PBE+D3(BJ) gives V2SSe3 (P3m1) (on the lattice of Mo2SSe3) an average nearest-neighbor distance ⟨dNN⟩ of 2.436 angstrom and a ⟨dNN⟩ (V site, 6-fold coordination) of 2.449 angstrom.

PBE+U predicts that V₂Pb₃O₇ (Ccce) has a highest spin magnetic moment among all atomic sites of 1.010 μB.

rSCAN predicts that a 2D form of GaAgSeTe has a computed band gap Eg of 0.00 eV.

PBE predicts that In2AlP3 (I-4m2) has an elastic stiffness constant C13 of 50.86 GPa, an elastic stiffness constant C33 of 97.26 GPa, an elastic stiffness constant C44 of 46.29 GPa, a polycrystalline Poisson's ratio ν (Hill average) of 0.273, a Vickers hardness (empirical model) of 5.394 GPa and a longitudinal wave velocity of the polycrystalline aggregate of 5.374 km s⁻¹.

LDA (VWN) predicts that Al₂TeSe (R3m) (remark: doubtful) has an electron effective mass m* of 0.38 mₑ.

PBEsol predicts that iron platinum (Pm-3m) (remark: not the ground state) has an atomic volume of 13.6 Å³ per atom. Experimentally, FePt (P4/mmm) has a volume of 13.70 Å³/atom (diffraction).

PET-OMat-S (machine-learned potential) gives CuAg₂Co (P-6m2) an atomic volume of 14.7 Å³ per atom.

PBEsol predicts that Sr2TiTaO6 (P4/mmm) (+0.75% biaxial strain in the (001) plane) has a length of lattice vector a of 3.997 angstrom, a c-axis length of 7.908 angstrom, a mass density of 6.573 g/cm^3, an average nearest-neighbor distance ⟨dNN⟩ of 2.130 angstrom, a shortest O nearest-neighbour distance of 1.975 angstrom and a d_max from O to its first coordination shell of 1.998 angstrom.

LDA predicts that Hg₂SSe (R-3m) has a computed band gap Eg of 0.00 eV.

PBE predicts that CoMn₂O₃ (P-3m1) has a mass density of 5.754 g/cm^3, an average nearest-neighbor distance ⟨dNN⟩ of 2.180 angstrom, a length of lattice vector a of 3.123 angstrom, a c-axis length of 7.408 angstrom and a ⟨dNN⟩ (Co site, 6-fold coordination) of 2.170 angstrom.

PBE gives NbTiSr₂O₆ (P4/mmm) an atomic volume of 12.8 Å³ per atom.

BLYP gives CuNb (P-6m2) a formation energy per atom of 0.22 eV atom⁻¹.